We ran PBEsol+SOC on AlB2-type ZrB2 (space group P6/mmm) (at 10 GPa) and found that its computed band gap is 0.00 eV.
We ran LDA on CaNi2Ge2 (space group I4/mmm) (lattice fixed to that of CaPd2Ge2) and found that its density of states N(E) averaged over approximately EF ± 0.2 eV is 0.586 states/eV per atom.
When LiCdAs (space group F-43m) (lattice fixed to that of LiZnAs) is calculated with PBEsol, the computed lowest direct bandgap is 0.501 eV.
Experimentally, KLiTe (P4/nmm) at ambient pressure has a = 4.839 Å (Guinier X-ray powder diffraction). We ran PBEsol on KLiTe (space group P4/nmm) (under 1 GPa pressure) and found that its cell length a is 4.706 Å, its unit-cell parameter c is 7.509 Å, its density ρ is 3.468 g/cm3, its average nearest-neighbor distance is 3.013 Å, its shortest K–neighbor distance in the first coordination shell is 3.449 Å and its largest K–ligand distance in the first coordination shell is 3.479 Å.